DFT results

intermetallic Hf₂NbMo₃ [R-3m], Zr_Hf center, 1 in every 8 substituted / PBEsol / substitution energy E_sub 0.07 eV
intermetallic Mg₆ZnIn₂ [P-62m], (10-10)-oriented surface, 21.0 Å thick / r²SCAN / surface energy per unit area 0.67 J m⁻²
InBNP [Cm], (010)-oriented surface, 7.5 Å thick / r²SCAN / VBM depth below vacuum 4.82 eV
IrSnSe (iridium tin selenide) [P2₁/c], (100)-oriented surface, 11.8 Å thick / N12-SX / computed min. direct gap 0.807 eV
YbMgSn [P31m], In substituting for Sn (next to 3 Mg and 6 Yb), 1 in 9 / r²SCAN / computed energy gap between occupied and unoccupied states 0.000 eV
Zr₂NbTe₆ (zirconium niobium telluride) [C2/m], isolated sheet, 1 layer thick / r2SCAN+D3(BJ) / average distance from each atom to its closest neighbor 2.856 Å / vertical distance between the top and bottom atoms 3.642 Å / a 3.876 Å / cell length b 20.13 Å
Ru₂BiO₆ (ruthenium bismuth oxide) [P-31m] / MACE-MPA-0 (machine-learned potential) / B_0 93 GPa
NaLiY₂F₈ (sodium lithium yttrium fluoride) [Cmcm], O_F center (next to 1 Na and 2 Y), 1 in every 16 substituted / r²SCAN / substitution energy E_sub 4.19 eV
CuPS₃ [P4₂/mnm], Te_S center (2-fold site), 1 in every 24 substituted / HSEsol / computed max. energy gap near E_F 1.739 eV / computed energy gap between occupied and unoccupied states 1.739 eV [lab value: undoped CuPS3 (P42/mnm): band gap 2.2 eV (298 K, UV-vis diffuse reflectance)]
HgZn₃STe₃ [P3m1], (11-20)-oriented surface, 4.2 Å thick / BEEF-vdW / EA 3.54 eV
Ga6P4AsSb [Pm], neutral Sb-on-Ga antisite (site 4 of 6), 24-atom cell / LDA / computed energy gap between occupied and unoccupied states 0.000 eV
Ga2Al3P5 [I-4m2], neutral Ga-on-Al antisite (site 2 of 2), 50-atom cell, from the pure elements / r²SCAN / formation energy 0.45 eV
intermetallic Sc₂CoAl₈ [P4/mmm], Ti_Sc center, 1 in every 8 substituted / r2SCAN+SOC / electronic DOS in a window of about ±0.4 eV centered on the Fermi energy 0.313 states/eV per atom
MoCr8 [I4/mmm], (101) surface, 10.8 Å film / v2-sregTM / vacuum work function 4.14 eV
SrPb₄Se₅ (strontium lead selenide) [Immm] / PBEsol / V/N 28.7 Å^3/atom
Nb2CrRu [P4/mmm], (110) surface, 8.7 Å film / LDA (VWN) / electronic DOS in a window of about ±0.2 eV centered on the Fermi energy 1.192 states/eV per atom
intermetallic AuAg [P-3m1], Au_Ag⁰ center, supercell size: 36 atoms / HSE06 (remark: doubtful) / electronic DOS in a window of about ±0.4 eV centered on the Fermi energy 0.294 states/eV per atom
AuAg4In [Cmmm] / BEEF-vdW / electronic DOS in a window of about ±0.2 eV centered on the Fermi energy 0.285 states/eV per atom
TiPdSi (titanium palladium silicide) [Pnma], (110)-oriented surface, 9.7 Å thick / EV93 / vacuum work function 3.62 eV
SbS [P-3m1], Si substituting for Sb (site 2 of 3), 1 in 24 / rVV10 / substitution energy E_sub 0.40 eV
TiTa2NbC4 [P4/mmm], (110) surface, 8.8 Å film / HSE06 / computed electronic band gap 0.00 eV
InGa₂AlS₆ (indium gallium aluminum sulfide) [C2/c], V_S⁰ center (next to 1 Al, 1 Ga and 1 In), pure-element reservoirs, 40-atom supercell / r²SCAN / formation energy 2.31 eV
Cu2GeSSe2 [Imm2], (010) surface, 11.5 Å film / HSE06 (remark: doubtful: it includes the strain energy of another functional's geometry) / surface energy per unit area 0.19 J m⁻²
intermetallic Hf₂MoPd [Fm-3m] / HSE06 / computed electronic band gap 0.00 eV
Co₇Ge₃ (cobalt germanide) [C2/m] / PBEsol / B_0 218 GPa
α-gallium telluride, isolated sheet, 1 layer thick / PBEsol+D3 / EA 3.55 eV
GdFe5 [P6/mmm], neutral Fe vacancy (8-fold site), 36-atom cell / HSEsol / electronic DOS in a window of about ±0.4 eV centered on the Fermi energy 0.451 states/eV per atom / spin polarization around the Fermi energy -50.09 % / total magnetic moment per cell 29.95 μ_B / maximum site-projected spin moment 7.575 μ_B
intermetallic InAl₂ [P-3m1], Ga_Al center, 1 in every 18 substituted / PBEsol / substitution energy E_sub -0.07 eV
Rh2Si [Pnma], (001) surface, 11.1 Å film / SCAN+rVV10 / vacuum work function 4.85 eV
Ru2Ge3 [P-4c2], Ag substituting for Ru (site 1 of 3), 12.5% Ag / HSE06 / computed energy gap between occupied and unoccupied states 0.000 eV
In₆GaAs₂PSb₄ [Cm] / PBEsol / ΔH_f -0.10 eV per atom
CoAl2 [P4/mmm], Ge substituting for Al, 1 in 16 / LDA (remark: doubtful: it includes the strain energy of another functional's geometry) / substitution energy E_sub 0.50 eV